Computed values

crystal  space group  measured  theory  cell volume per atom [A^3/atom]
Ba2BiPbO6  #12  -  MACE-MPA-0 (machine-learned potential)  17
ordered InTe0.5Se0.5  #156  -  r²SCAN+D3(BJ)  33
zinc tin nitride (ZnSnN2)  #187  -  GGA-PBEsol  13
cubic antiperovskite Mn3AgN  -  volume = 12.99 Å³/atom (diffraction)  SevenNet-l3i5 (machine-learned potential)  13